| Formula | Symmetry | System | Functional | B0 [GPa] | measured |
|---|---|---|---|---|---|
| W | Im-3m | - | DFT-PBEsol | 328 | bulk modulus 323.2 GPa (bcc) |
| TiCuIrAl | F-43m | - | PET-OMAD-S (machine-learned potential) | 179 | - |
| Mg2TiSnO6 | R3 | - | DFT-PBEsol | 160 | - |
| cubic ZrN | - | - | PET-OMAD-S (machine-learned potential) | 240 | bulk modulus 248 GPa |
| ScCu2Al | Fm-3m | - | DFT-PBEsol | 118 | - |
| silver subfluoride (Ag2F) | P-3m1 | - | DFT-PBEsol | 106 | - |
| CoPtNiAl3 | P4mm | - | DFT-PBEsol | 190 | - |
| chalcopyrite CuGaTe2 | I-42d | - | PET-OMAD-S (machine-learned potential) | 53 | bulk modulus 44 GPa (chalcopyrite) |
| TiPdGe | F-43m | - | PET-OMAD-S (machine-learned potential) | 138 | - |
| K2NiF4-type Ba2ZrO4 | - | - | DFT-PBEsol | 119 | - |
| Si4GeC3 | P-43m | - | PET-OMAD-S (machine-learned potential) | 159 | - |
| Mo2TaWN2 | P4mm | - | PET-OMat-S (machine-learned potential) | 308 | - |
| ScInN2 | P3m1 | - | DFT-PBE | 131 | - |
| ScAlAs2 | P3m1 | - | DFT-PBEsol | 63 | - |
| alpha-NiS | P63/mmc | - | MACE-MPA-0 (machine-learned potential) | 135 | bulk modulus 156 GPa (NiAs type, diamond-anvil powder XRD) |
| 2H-AgCoO2 | P63/mmc | - | DFT-PBEsol | 188 | - |
| InAuPdSn | P3m1 | - | DFT (r2SCAN) | 101 | - |
| rock-salt RbI | Fm-3m | - | DFT-PBEsol | 11 | bulk modulus 10.49 GPa (298 K, isothermal) |
| GaAl2N3 | P3m1 | - | DFT-PBEsol | 198 | - |
| NbTa3 | P4/mmm | - | DFT-PBEsol | 202 | - |
| Mg3Sb2 | C2/m | - | DFT-PBEsol | 45 | Mg3Sb2 (trigonal CaAl2Si2-type, P-3m1): bulk modulus 38 GPa (300 K, equation of state fit to powder XRD) |
| Ni3Sn2Te2 | R-3m | - | PET-MAD-S 1.6 (machine-learned potential) | 69 | - |
| Si4Ge3C | P-43m | - | PET-OMAD-S (machine-learned potential) | 99 | - |
| B1 KBr | - | under 1.5 GPa | DFT-PBE | 20 | KBr (Fm-3m) at ambient pressure: bulk modulus 14.8 GPa |